Calculated properties

orthorhombic KSnVO4 (space group Cmcm, No. 63)
functional: the Bethe-Salpeter equation (on r²SCAN's bands)
lowest singlet exciton binding energy from the Bethe–Salpeter equation: 0.702 eV
splitting between the lowest singlet and the lowest bright exciton: 0.000 meV
total oscillator strength per unit volume of the lowest-energy bright exciton: 0.77 per nm³
oscillator strength f of the lowest-energy bright exciton, maximized over light polarization: 2.3 per nm³
singlet–triplet energy gap ΔEST: 293.4 meV

orthorhombic LiPdCu (space group Cmmm, No. 65)
functional: DFT (PBE)
enthalpy of formation: -0.3 eV per atom

EuB6 (space group Pm-3m)
functional: time-dependent LDA
energy of the dominant peak in the electron energy-loss spectrum from time-dependent DFT: 19.5 eV

cubic SrCaRh4 (space group F-43m, No. 216)
functional: r²SCAN with the coupling to phonons
electronic specific heat coefficient γ calculated with r2SCAN: 57.90 mJ/(mol K²)

monoclinic KN3 (space group C2/m, No. 12)
functional: r2SCAN meta-GGA
cell volume per atom: 17 Å3/atom
expt.: KN3 (I4/mcm): volume = 16.62 Å³/atom (diffraction)

monoclinic SiBr2Cl4 (space group C2, No. 5)
functional: r²SCAN+rVV10 with independent particles and HSE06's gap
electronic contribution to the relative permittivity at the independent-particle level: 3.86
polarization anisotropy of the absorption onset: 4.55 eV
theoretical maximum solar cell efficiency for a film 500 nm thick: 21.4 %

trigonal Ba2MgF6 (space group P-3m1, No. 164)
functional: r2SCAN meta-GGA
static relative permittivity: 12

trigonal Y2Se (space group P-3m1, No. 164)
functional: r2SCAN meta-GGA
cell volume per atom: 28 Å3/atom